BeI2 (Ibam): calculated and measured properties

### Volume
| source | value | notes |
|---|---|---|
| HSE06+D3 | 31.95 Å³/atom | calculated |
| experiment | 34.29 Å³/atom | diffraction |

### Density
| source | value | notes |
|---|---|---|
| HSE06+D3 | 4.55 g/cm³ | calculated |
| experiment | 4.325 g/cm³ | orthorhombic, 298 K |